Calculated properties

With HSE06 hybrid DFT, we obtain for rhombohedral GeSi₃Te₄ in R3m, No. 160 (temperature: 300) a BTE-predicted c-direction phonon thermal conductivity κph at 300 K in HSE06 of 2.97 W m-1 K-1.
With HSE06 hybrid DFT, we obtain for orthorhombic BaTe₂O₆ in Cmcm, No. 63 (temperature: 300) a BTE-predicted c-direction phonon thermal conductivity κph at 300 K in HSE06 of 1.87 W m-1 K-1.
With HSE06 hybrid DFT, we obtain for rhombohedral GaF₃ (temperature: 300) a BTE-predicted c-direction phonon thermal conductivity κph at 300 K in HSE06 of 10.05 W m-1 K-1.
With HSE06 hybrid DFT, we obtain for CdZnTe2 in P-4m2 (temperature: 300) a BTE-predicted c-direction phonon thermal conductivity κph at 300 K in HSE06 of 5.88 W m-1 K-1. As measured, Cd0.5Zn0.5Te (alloy, F-43m) has a thermal conductivity of 2.473 W/(m K) (295 K, photopyroelectric diffusivity and effusivity).
With HSE06 hybrid DFT, we obtain for orthorhombic Ba₂Sc₂O₅ in Ima2, No. 46 (temperature: 300) a BTE-predicted c-direction phonon thermal conductivity κph at 300 K in HSE06 of 3.44 W m-1 K-1.
Calculations on β-InSe (temperature: 300) with HSE06+D3 yield a BTE-predicted c-direction phonon thermal conductivity κph at 300 K in HSE06 of 2.10 W m-1 K-1. Experimentally, InSe (R3m) has a thermal conductivity of 0.76 W/(m K) (along c, 295 K, time-domain thermoreflectance).
With HSE06+D3, we obtain for monoclinic SiSeS in P2₁/c, No. 14 (temperature: 300) a BTE-predicted c-direction phonon thermal conductivity κph at 300 K in HSE06 of 7.44 W m-1 K-1.
With HSE06 hybrid DFT, we obtain for monoclinic Ag₂ZnSiO₄ in Pc, No. 7 (temperature: 300) a BTE-predicted c-direction phonon thermal conductivity κph at 300 K in HSE06 of 1.09 W m-1 K-1.
With HSE06 hybrid DFT, we obtain for orthorhombic Mg₂InPN₄ in Pmn2₁, No. 31 (temperature: 300) a BTE-predicted c-direction phonon thermal conductivity κph at 300 K in HSE06 of 34.30 W m-1 K-1.
With HSE06 hybrid DFT, we obtain for zinc-blende CdSe in F4̄3m, No. 216 (temperature: 300) a BTE-predicted c-direction phonon thermal conductivity κph at 300 K in HSE06 of 10.28 W m-1 K-1. Experimentally, CdSe (hexagonal, P63mc) has a thermal conductivity of 6.9 W/(m K) (single crystal, along c, undoped).
Calculations on Lu2WO6 in P212121 (temperature: 300) with HSE06 hybrid DFT yield a BTE-predicted c-direction phonon thermal conductivity κph at 300 K in HSE06 of 2.86 W m-1 K-1.
With HSE06 hybrid DFT, we obtain for perovskite CaHfO₃ (temperature: 300) a BTE-predicted c-direction phonon thermal conductivity κph at 300 K in HSE06 of 5.15 W m-1 K-1.